DFT results

* Mg2RuAl (Cmcm): DFT-r2SCAN unit cell dimension a 4.325 Å, unit-cell parameter b 7.495 Å, length of lattice vector c 8.622 Å, crystal density 4.198 g/cm³, mean nearest-neighbour distance 2.668 Å, mean nearest-neighbour (NN) distance of aluminum for a coordination number of 3 2.498 Å
* Ni3Al8 (C2/m), neutral V_Al defect (site 4 of 4), supercell of 33 atoms: DFT-PBEsol average outward movement of the atoms coordinating the defect site -0.089 Å, maximum change in position of a host atom 1.213 Å
* Ba2CuO3 (Immm), Ce_Ba defect, 1/10 substitution: DFT-r2SCAN density of states N(E) averaged over approximately E_F ± 0.4 eV 0.399 states/eV per atom
* In5P3Sb2 (C2), (100) surface, 9.7 Å film: DFT-PBEsol theoretical min. direct gap 0.946 eV
* GdNi4In (F-43m): PBEsol+SOC magnetic moment 1.15 Bohr magnetons per atom [experiment: saturation moment per atom 1.15 μB (powder, 2 K, SQUID magnetometry)]
* Pd2Te (I4/mmm), (001) facet, 8.2 Å thick: DFT-r2SCAN mean nearest-neighbour distance 2.599 Å, vertical distance between the film's topmost and bottommost nuclei 6.010 Å, shortest interatomic distance d_min 2.572 Å
* ordered Mg2Si0.75Ge0.25O4 (Pm): SevenNet-0 (machine-learned potential) ΔE_f -2.73 eV atom⁻¹
* Mg5In2Ga (I4/mmm), (100) facet, 6.7 Å thick: optB88-vdW (remark: doubtful) density of states N(E) averaged over approximately E_F ± 0.2 eV 0.512 states/eV per atom
* AgAsS (Pnma), (001) facet, 11.8 Å thick: DFT (LDA) vacuum work function 4.95 eV
* aluminum vanadate (C2/m), (001) facet, 6.0 Å thick: DFT-HSE06 ionization potential 8.16 eV
* Ti5NbCN5 (P3m1), neutral V_Ti defect (site 5 of 5), supercell of 48 atoms: DFT-r2SCAN average outward movement of the atoms coordinating the defect site 0.072 Å, maximum change in position of a host atom 0.144 Å
* KBaSb (P31m), Sn_Sb defect (next to 3 Ba and 6 K), 1/18 substitution: r2SCAN+D3(BJ) theoretical largest energy gap near the Fermi level 0.731 eV, theoretical HOMO-LUMO energy gap ΔE_HL 0.731 eV
* L12 PdCu3, Au_Cu defect, 16.7% Au-doped: LDA (VWN) density of states N(E) averaged over approximately E_F ± 0.4 eV 0.342 states/eV per atom
* Ti3Ga (Pm-3m): HISS density of states N(E) averaged over approximately E_F ± 0.2 eV 0.716 states/eV per atom
* CaMgAgGa (F-43m), (110) facet, 9.8 Å thick: vdW-DF3-opt2 vacuum work function 3.36 eV
* HfPd6Ag (P4/mmm), Li_Pd defect (next to 4 Ag and 8 Pd), 1/24 substitution: DFT-PBEsol ΔE_sub -0.58 eV
* cubic lanthanum oxide, neutral V_La defect (site 1 of 2), supercell of 40 atoms: WC total spin magnetic moment of the cell 3 μ_B, maximum atom-resolved spin moment 0.514 μ_B
* HfNb3C2N2 (Cm), neutral C_N defect (next to 2 Hf and 4 Nb), supercell of 32 atoms: DFT-r2SCAN average outward movement of the atoms coordinating the defect site -0.014 Å, maximum change in position of a host atom 0.061 Å
* Y2SSeH2 (P-3m1), (11-20) facet, 9.4 Å thick: SG4 ionization potential 4.71 eV
* SrAgCrTe3 (P21/m), (010) surface, 8.4 Å film: r2SCAN+rVV10 ionization potential 4.57 eV
* L12 Pt3Ag (Pm-3m), Zr substituting for Pt, 1 in 24: HSEsol density of states N(E) averaged over approximately E_F ± 0.4 eV 0.570 states/eV per atom
* ordered Cd0.6Zn0.4S (C2), (100) facet, 17.9 Å thick: DFT-PBEsol surface energy 0.87 J/m^2
* Pd3Ni3Ge2Si (P-62m), (10-10) surface, 21.5 Å film: r2SCAN+rVV10 vacuum work function 4.75 eV
* ZrIr2 (I4_1/amd): r2SCAN+SOC density of states N(E) averaged over approximately E_F ± 0.4 eV 0.610 states/eV per atom
* MgNi4Sb (F-43m), Zn_Mg defect, 1/4 substitution: MS-B86bl density of states N(E) averaged over approximately E_F ± 0.4 eV 0.901 states/eV per atom
* Hf6ZrCN6 (Cm), P_N defect (site 2 of 6), 1/18 substitution: DFT-HSE06 density of states N(E) averaged over approximately E_F ± 0.4 eV 0.237 states/eV per atom
* La5AgIn4 (P4/mmm): DFT-PBEsol (remark: without LO-TO splitting) highest phonon wavenumber at q = 0 (without LO–TO splitting) 118 cm^-1
* SrHfV2O8 (P-1), neutral v_V defect, supercell of 36 atoms: DD-PBE0 theoretical largest energy gap near the Fermi level 4.106 eV, theoretical HOMO-LUMO energy gap ΔE_HL 4.106 eV, total spin magnetic moment of the cell 1 μ_B, maximum atom-resolved spin moment 0.336 μ_B
* Mg4ZnGa (P4/mmm), (110) facet, 9.2 Å thick: DFT-HSE06 (remark: doubtful) density of states N(E) averaged over approximately E_F ± 0.2 eV 0.278 states/eV per atom
* Sc2SbBi (Pbcm), (010) facet, 7.2 Å thick: DFT-PBEsol surface energy 0.91 J/m^2
* aluminum nitride (P4_2/mnm), Ga_Al defect, 1/32 substitution: DFT-r2SCAN ΔE_sub 2.05 eV
* SrLaPSe (R3m), neutral V_P defect, supercell of 28 atoms: DFT-HSE06 theoretical HOMO-LUMO energy gap ΔE_HL 0.000 eV